Crystal  Symmetry  System  Theory  Remark  Result  experiment
As2 S1 Se2  R-3m  -  TM  -  CBM effective mass 0.15 mₑ  -
Al4 Ga2 P3 Sb3  Pm  neutral Cu in an interstitial position, 48-atom cell, from the pure elements  r2SCAN  doubtful  energy of formation 1.66 eV  -
intermetallic Ta₃W₂Mo₂  P-1  (010) facet, 6.0 Å film  HSE06  doubtful: it includes the strain energy of another functional's geometry  surface energy γ 3.79 J/m²  -
intermetallic Hf₂Ni₃Cu₄  C2/m  (001) facet, 18.1 Å film  r2SCAN+rVV10  -  calculated energy band gap 0.00 eV  -
lanthanum rhodium nickel arsenide (La₂Rh₄NiAs₃)  C222  Ge on the As site (4-fold site), 1 in 9  r2SCAN  -  unit-cell parameter a 5.980 Å; unit cell dimension b 5.980 Å; c 10.12 Å; average of the 4 shortest interatomic distances from the doping site 2.478 Å; ΔV/V (per-atom volumes) 0.034 %  -
magnesium bismuth oxide (MgBi₂O₄)  C2/m  (010) facet, 8.4 Å film  r2SCAN  -  VBM depth below vacuum 5.35 eV  -
calcium iron manganese carbide (Ca₄FeMn₂C₅)  C2/m  -  r2SCAN  doubtful  cell volume per atom 16.9 Å³/atom  -
scandium rhodium gallium boride (Sc₂Rh₅GaB₂)  P4/mbm  neutral Ga on the Rh site (14-fold site), 40-atom cell, from the pure elements  PBEsol  -  energy of formation 2.07 eV  -
L10 VIr  P4/mmm  Pd substituting for V, 1 in 16  MS1  doubtful: the cells may be in different spin or electronic states, so their differences needn't come from the stated change  electronic density of states near the Fermi level (within about 0.4 eV) 0.905 states/eV per atom  -
BaY4In5  P4/mmm  (101) surface, 11.1 Å film  PBEsol  -  work function 3.32 eV  -
calcium manganese antimonide (CaMnSb₂)  P4/nmm  -  r2SCAN  not the ground state; doubtful: it includes the strain energy of another functional's geometry  formation enthalpy -0.56 eV atom⁻¹  -
ordered Sc₃PTe₁.₅S₀.₅  P-1  -  PBEsol  -  electronic density of states near the Fermi level (within about 0.4 eV) 0.440 states/eV per atom  -
monazite-type lanthanum vanadate  -  P on the O site (site 2 of 4), 1 in 16  LDA  doubtful  calculated largest energy gap near the Fermi level 1.243 eV  undoped LaVO4 (monoclinic monazite, P21/c): band gap 3.5 eV (powder)
intermetallic Au₄Ag₂Li₃  C2/m  -  LDA  doubtful: it includes the strain energy of another functional's geometry  formation enthalpy -0.35 eV atom⁻¹  -
Bi1 In2 Sb1 Te6  Pm  -  r2SCAN+D3(BJ)  -  calculated min. direct gap 0.438 eV  -
silver copper fluoride (AgCuF₆)  P312  neutral F monovacancy, 24-atom cell, from the pure elements  PBEsol  -  energy of formation 1.12 eV  -
barium palladium sulfide (BaPdS₂)  Cmcm  (110) facet, 17.0 Å film  mTASK  -  calculated energy band gap 0.82 eV  -
Hg1 In1 P1 Se1  R3m  (11-20) facet, 6.3 Å film  HISS  -  calculated min. direct gap 2.010 eV  -
potassium ditungstate  P2₁/c  -  PBEsol  -  calculated energy band gap 2.20 eV  -
scandium zirconium telluride (ScZrTe)  P4/nmm  (100) facet, 12.2 Å film  HSE06  -  work function 3.38 eV  -
Li1 Na1 O4 Pd1 Zn1  P2/m  -  PBEsol  -  formation enthalpy -1.25 eV atom⁻¹  -
Mo4 Nb1 S1 Se9  Cm  two-dimensional crystal, 1 layer  r2SCAN+D3(BJ)  -  mean nearest-neighbour distance 2.500 Å; geometric thickness (center to center of the outermost atoms) 3.369 Å; unit-cell parameter a 5.770 Å; unit cell dimension b 16.64 Å  -
zirconium cobalt silicide (ZrCoSi)  P2₁/m  (010) facet, 3.8 Å film  HSE06  doubtful: it includes the strain energy of another functional's geometry  surface energy γ 2.40 J/m²  -
Nb3Rh  Fm-3m  (110) surface, 9.0 Å film  r2SCAN  -  mean nearest-neighbour distance 2.702 Å; slab thickness between the outermost nuclei 6.810 Å; separation of the closest pair of atoms 2.658 Å  -